Calculated properties

HLE17 run on sulvanite copper niobium sulfide in P-43m, on the r2SCAN structure finished: calculated minimum vertical gap between the valence and conduction bands = 2.17 eV
DD-RSH-CAM with spin-orbit coupling run on demicheleite-(I) (bismuth thioiodide), on the r2SCAN+rVV10 structure finished: calculated minimum vertical gap between the valence and conduction bands = 1.93 eV; vs measured: smallest direct gap = 1.63 eV (room-temperature photoluminescence peak)
r2SCAN0 run on orthorhombic RbCu2VS4 in Ama2, on the r2SCAN structure finished: calculated minimum vertical gap between the valence and conduction bands = 3.09 eV; vs measured: band gap = 1.45 eV (optical measurement)
PBE0 run on cryolite (trisodium hexafluoroaluminate) finished: calculated minimum vertical gap between the valence and conduction bands = 10.01 eV
HSE06, corrected for spin-orbit coupling run on monoclinic Pb7O4(BO3)Br3 in C2/c finished: calculated minimum vertical gap between the valence and conduction bands = 2.84 eV
r2SCANh run on vacancy-ordered double perovskite rubidium hexabromotellurate(IV) in Fm-3m, on the r2SCAN+rVV10 structure finished: calculated minimum vertical gap between the valence and conduction bands = 2.80 eV
B3LYP run on RbAuI3 in C2/m, on the r2SCAN+rVV10 structure (remark: it relaxed far from the starting structure) finished: calculated minimum vertical gap between the valence and conduction bands = 1.29 eV
HSE06 with spin-orbit coupling run on Zn2GeO4 in R-3, on the r2SCAN structure finished: calculated minimum vertical gap between the valence and conduction bands = 4.07 eV; vs measured: band gap = 4.9 eV (300 K)
B3LYP run on ZnAs2 in P21/c finished: calculated minimum vertical gap between the valence and conduction bands = 1.16 eV; vs measured: band gap = 0.9 eV (298 K)
r2SCANh run on delafossite silver indium oxide, on the r2SCAN structure finished: calculated minimum vertical gap between the valence and conduction bands = 2.31 eV; vs measured: smallest direct gap = 3.0 eV (3-layer polytype, powder, diffuse reflectance)
G0W0@r2SCAN run on orthorhombic Ba3Tb2P4S16 in Pbcn, on the r2SCAN structure (remark: 4f levels left out) finished: calculated minimum vertical gap between the valence and conduction bands = 4.13 eV
B3LYP run on pyrite-type manganese ditelluride in Pa-3 finished: calculated minimum vertical gap between the valence and conduction bands = 1.43 eV